Calculated properties

Task: estimate the LDA (VWN) result for Cu (Fm-3m) (+1% uniaxial strain along [111]).
Answer: density of states within about 0.2 eV of the Fermi level 0.296 states/eV per atom, mean Fermi velocity 10.99 10⁵ m/s, Drude plasma energy (mean over directions) 9.111 eV, Drude plasma energy (in the basal plane) 9.118 eV, Drude plasma energy (along c) 9.096 eV and resistivity times mean free path, ρλ (mean over directions) 6.543 10⁻¹⁶ Ω m²
When unstrained Cu (Fm-3m) is measured, the plasma energy is 8.76 eV (Drude fit to optical data), the plasma energy is 9.3 eV (bulk) and the plasma energy is 8.8 eV (Drude fit to optical data).

Q: What does PET-MAD-S 1.6 (machine-learned potential) give for BaCu2S2 (I4/mmm) (-3% biaxial strain in the (001) plane)?
A: The mean lattice thermal conductivity at 300 K is 2.573 W/(m K), the lattice thermal conductivity across the c axis at 300 K is 2.669 W/(m K), the lattice thermal conductivity along the c axis at 300 K is 2.382 W/(m K) and the mean lattice thermal conductivity at 300 K with a single isotope of each element is 2.591 W/(m K).
When unstrained BaCu2S2 (I4/mmm) is measured, the thermal conductivity is 0.86 W/(m K) (polycrystal, 295 K, laser flash) and the thermal conductivity is 0.6 W/(m K) (polycrystal, 295 K, total thermal conductivity).

Task: estimate the WC result for nickeline (NiAs) (P63/mmc) (at 4 GPa).
Answer: theoretical band gap 0.0 eV
Experimentally, NiAs (niccolite, P63/mmc) at ambient pressure has a band gap of 0 eV (metallic, no gap).

Task: estimate the HSE06@PBE result for LiAsO3 (R-3c).
Answer: theoretical band gap 4.3 eV

Q: What does PET-MAD-S 1.6 (machine-learned potential) give for AlN (aluminum nitride) (+3% strain applied along the [1-100] axis)?
A: The energy relative to the unstrained cell is 9.543 meV/atom and the uniaxial stress, positive in tension is 9.713 GPa.

Task: estimate the GGA-PBEsol result for kotulskite (PdTe) (P63/mmc) (+1.5% biaxial strain in the (0001) plane, other dimensions held).
Answer: density of states within about 0.2 eV of the Fermi level 0.508 states/eV per atom, mean Fermi velocity 5.930 10⁵ m/s, Drude plasma energy (mean over directions) 5.931 eV, Drude plasma energy (in the basal plane) 5.460 eV, Drude plasma energy (along c) 6.775 eV and resistivity times mean free path, ρλ (mean over directions) 9.586 10⁻¹⁶ Ω m²

Task: estimate the GGA-PBEsol result for CoGe (Pm-3m).
Answer: bulk modulus 174 GPa

Q: What does LDA give for NaCl-type zirconium monophosphide?
A: The density of states within about 0.2 eV of the Fermi level is 0.431 states/eV per atom and the mean Fermi velocity is 8.259 10⁵ m/s.